Simulation summary

crystal  space group  case  theory  remark  result  experimental value
Na2H2Te  C2/c  -  evGW0@r²SCAN  -  theoretical lowest direct band-gap energy E_dir 4.942 eV  -
C2ClNO  P-1  pressurized to 1.5 GPa  N12-SX  -  theoretical lowest direct band-gap energy E_dir 4.869 eV  -
TaNaO3  Pm-3m  lattice fixed to that of NaUO3  HISS  -  theoretical lowest direct band-gap energy E_dir 4.456 eV  unstrained TaNaO3 (orthorhombic, Pnma): band gap 4.1 eV (direct)
CSe2  P4_2/mnm  [110], [001] shear strain component = +1.5%  HSE06+D3  -  theoretical lowest direct band-gap energy E_dir 3.261 eV; E_strained − E_unstrained -0.127 meV/atom; σ_shear 0.017 GPa  -
PtNiO3  R-3  -  sX-LDA  -  theoretical lowest direct band-gap energy E_dir 3.819 eV; largest local magnetic moment (spin contribution) 1.819 μ_B  -
SnCa4GeS6  C2/m  -  HSE06 hybrid DFT  -  theoretical lowest direct band-gap energy E_dir 2.125 eV; hole effective mass (harmonic mean over directions) 0.366 mₑ  -
Al2Ga2Sc3N7  R3m  under uniaxial strain of -1.2% in the [11-20] direction  HSE06 hybrid DFT  -  theoretical lowest direct band-gap energy E_dir 2.370 eV; hole effective mass (harmonic mean over directions) 0.612 mₑ; E_strained − E_unstrained 1.837 meV/atom; uniaxial normal stress (compression negative) -5.032 GPa  -
Al2BiLaO6  P4/mmm  lattice fixed to that of LaLuAl2O6  r2SCAN meta-GGA  -  theoretical lowest direct band-gap energy E_dir 3.925 eV  -
NaLiZnS2  I-4m2  -  HSE06 hybrid DFT  -  theoretical lowest direct band-gap energy E_dir 3.195 eV  NaLiZnS2 (alloy, P-3m1): band gap 3.41 eV (UV-Vis transmission)
MgSb4O8  P-1  lattice fixed to that of MgBi4O8  r²SCANh  -  theoretical lowest direct band-gap energy E_dir 2.797 eV; median ħω of optical transitions 6.383 eV  -
Ge2TeS3  C2  -  HSE06 hybrid DFT  -  theoretical lowest direct band-gap energy E_dir 2.774 eV; median ħω of optical transitions 6.156 eV  -
BiCa2NaO5  Immm  -  AM05  -  theoretical lowest direct band-gap energy E_dir 1.590 eV  -
PtSrCl6  R-3m  lattice fixed to that of SrPtBr6  HSE06+D3  -  theoretical lowest direct band-gap energy E_dir 3.480 eV  -
NiNa3O2  P4_2/mnm  antiferromagnetic order between adjacent (001) planes  HSE06 hybrid DFT  doubtful  theoretical lowest direct band-gap energy E_dir 3.251 eV  -
Sr12Si3GeO4  Pm  uniaxial strain ∥ [001]: +3%, transverse dimensions constant  HSE06 hybrid DFT  -  theoretical lowest direct band-gap energy E_dir 0.993 eV  -
ZnN6  C2  -  DFT (PBEsol)  -  theoretical lowest direct band-gap energy E_dir 3.428 eV  -
Ag2LiRbSe2  C2/m  -  HSE06 hybrid DFT  -  theoretical lowest direct band-gap energy E_dir 3.162 eV; hole effective mass (harmonic mean over directions) 0.775 mₑ  -
MgLa2BaS5  I4/mcm  under uniaxial strain of +2% in the [110] direction  SCAN0  -  theoretical lowest direct band-gap energy E_dir 3.273 eV  -
LiHF2  R-3m  -  HSE06 hybrid DFT  -  theoretical lowest direct band-gap energy E_dir 10.63 eV  -
K2NiF4-type Ca2SiO4  -  pressurized to 8 GPa  DSH  -  theoretical lowest direct band-gap energy E_dir 8.622 eV  -
C10H12P2O4  P-1  -  HSEsol  -  theoretical lowest direct band-gap energy E_dir 4.713 eV  -
LaYbSe2S  Cmc21  +2.25% uniaxial strain along [010]  TASK  4f levels left out  theoretical lowest direct band-gap energy E_dir 2.015 eV  -
Zn2Ga2O5  P-3m1  -  HSE06 hybrid DFT  -  theoretical lowest direct band-gap energy E_dir 3.410 eV  -
wurtzite-derived Mg2PN3  -  uniaxial strain ∥ [001]: +1.5%, transverse dimensions constant  HSE06 hybrid DFT  -  theoretical lowest direct band-gap energy E_dir 5.818 eV; median ħω of optical transitions 10.88 eV; E_strained − E_unstrained 1.493 meV/atom; uniaxial normal stress (compression negative) 3.194 GPa  -